First-principles data

## osmium monosilicide (space group No. 216)
HSE06+D3 results
formation energy: 0.75 eV/atom
experiment: OsSi (P213): formation enthalpy = -0.338 eV/atom (298 K)

## aluminium orthovanadate (space group No. 13)
r²SCAN+U results
formation energy: -2.76 eV/atom

## Zr₃Pt₃Sb₄ (space group No. 220)
r2SCAN results
formation energy: -0.91 eV/atom

## La₃BiSe₃ (space group No. 221)
r²SCAN+rVV10 results
formation energy: -1.78 eV/atom

## Pb₅TeS₄ (space group No. 87)
r2SCAN results
formation energy: -0.60 eV/atom

## PaAsSe (space group No. 129)
PBEsol results
formation energy: -1.16 eV/atom

## Ag₃Cd₂In (space group No. 13)
r2SCAN results
formation energy: -0.06 eV/atom

## Ca10Sc2N7 (space group P-3m1)
PBEsol results
formation energy: -1.04 eV/atom

## Ti₁₆Co₁₃ (space group No. 217)
r2SCAN results
formation energy: -0.15 eV/atom

## CaTi₂Ge₂O₉ (space group No. 167)
PBEsol results
formation energy: -2.51 eV/atom

## Mn3FeRh6 (space group Cm)
r2SCAN results
formation energy: -0.24 eV/atom

## BaLa2Mn4As4O2 (space group I4/mmm)
r2SCAN results
formation energy: -1.73 eV/atom

## K₂ZnSnTe₄ (space group No. 121)
r²SCAN+rVV10 results
formation energy: -0.77 eV/atom

## gold monosulfide (space group No. 14)
r²SCAN+rVV10 results
formation energy: -0.08 eV/atom

## Sn₂GeTa₄O₁₃ (space group No. 1)
PBEsol results
formation energy: -2.44 eV/atom

## KCu₃Au₂ (space group No. 191)
r2SCAN results
formation energy: -0.04 eV/atom

## LiRu₇Rh₄ (space group No. 156)
r2SCAN results
formation energy: -0.01 eV/atom

## OsSiTe (space group No. 14)
r²SCAN+rVV10 results
formation energy: -0.14 eV/atom

## tristrontium diarsenate (space group No. 166)
r2SCAN results
formation energy: -2.52 eV/atom
experiment: formation enthalpy = -3317.1 kJ/mol (298 K)

## KTi₂F₆ (space group No. 225)
r2SCAN results
formation energy: -3.38 eV/atom

## Ni₂SiO₆ (space group No. 162)
r2SCAN results
formation energy: -1.36 eV/atom

## WMoN₄ (space group No. 187)
r2SCAN results
formation energy: -0.39 eV/atom

## Hf8Tl3PbC4 (space group Pmm2)
r2SCAN results
formation energy: -0.73 eV/atom

## hafnium titanate (space group No. 119)
r2SCAN results
formation energy: -3.52 eV/atom
experiment: HfTiO4 (orthorhombic alpha-PbO2 type, disordered, Pbcn): formation enthalpy = -2034 kJ/mol (powder, 298 K, oxide-melt solution calorimetry with tabulated oxide enthalpies)

## Sc₂W₄Si₃C₃ (space group No. 12)
r2SCAN results
formation energy: -0.33 eV/atom

## tungstia (space group No. 41)
HSE06 results
formation energy: -2.11 eV/atom
experiment: WO3 (P21/c): formation enthalpy = -838.6 kJ/mol (298 K)

## Al₂Ti₂GeO₉ (space group No. 15)
r2SCAN results
formation energy: -2.97 eV/atom

## GaGe₂Bi (space group No. 122)
r²SCAN+rVV10 results
formation energy: 0.11 eV/atom

## BiInS₂ (space group No. 194)
r²SCAN+rVV10 results
formation energy: -0.55 eV/atom

## C49 TiSi2 (space group Cmcm)
r2SCAN results
formation energy: -0.54 eV/atom
experiment: TiSi2 (orthorhombic, Fddd): formation enthalpy = -42.9 kcal/mol

## ZnMnSe2 (space group I-42d)
r2SCAN results
formation energy: -0.89 eV/atom

## Y₂Pt₃Cu (space group No. 166)
r2SCAN results
formation energy: -1.03 eV/atom